Calculated properties

Calculations on Pb4S2SeTe [Cm, monoclinic] with hybrid DFT (HSE06) yield a volume per atom of 29.1 Å³ per atom.
Calculations on K2PdO2 [Immm, orthorhombic] with hybrid DFT (HSE06) yield a volume per atom of 16.3 Å³ per atom.
With DFT (LDA), we obtain for Sr2Ir2AlSi [P4mm, tetragonal] a volume per atom of 22.2 Å³ per atom.
Experimentally, Au3In (Pmmn) at ambient pressure has a volume of 17.98 Å³/atom (diffraction). Calculations on epsilon-Au3In (P = 9 GPa) with DFT (r2SCAN) yield a volume per atom of 17.3 Å³ per atom.
With SevenNet-l3i5 (machine-learned potential), we obtain for inverse Heusler Mn2RuSn [F-43m] a volume per atom of 15.5 Å³ per atom.
Calculations on Nb3Ru [Pm-3n, cubic] with SCAN+rVV10 yield a volume per atom of 16.8 Å³ per atom.
With DFT (PBEsol), we obtain for Zr2CSi [Pmc2_1, orthorhombic] a volume per atom of 14.3 Å³ per atom.
With r²SCAN+D3(BJ), we obtain for carbon diselenide [Pa-3, cubic] a volume per atom of 30.0 Å³ per atom.
In experiments on unstrained BeO (P63mc), the volume is 6.90 Å³/atom (diffraction). With DFT (PBEsol), we obtain for wurtzite beryllium oxide [P6_3mc, hexagonal] (-1% axial strain in the [11-20] direction) a volume per atom of 6.8 Å³ per atom.
Calculations on MgBe2ZnSeS3 [Cm, monoclinic] with PET-OMat-S (machine-learned potential) yield a volume per atom of 18.6 Å³ per atom.
With DFT (r2SCAN), we obtain for Ti2CuC [P63/mmc] a volume per atom of 12.9 Å³ per atom.
Calculations on In4NSbPAs [Cm, monoclinic] (+1.5% axial strain in the [010] direction) with DFT (r2SCAN) yield a volume per atom of 25.5 Å³ per atom.
With DFT (r2SCAN), we obtain for BaPb2S3 [P-3m1, trigonal] a volume per atom of 28.7 Å³ per atom.
With DFT (PBEsol), we obtain for ordered Hg0.5Zn0.5Se [Pna2_1, orthorhombic] a volume per atom of 25.3 Å³ per atom.
Calculations on Cs4Ba3SrAs2Sb2 [Fmm2, orthorhombic] with PET-OMAD-S+D3(BJ) (machine-learned potential) yield a volume per atom of 43.0 Å³ per atom.
Experimentally, In (I4/mmm) has a volume of 26.14 Å³/atom (diffraction). With PET-OMat-S (machine-learned potential), we obtain for In [R-3m] a volume per atom of 34.6 Å³ per atom.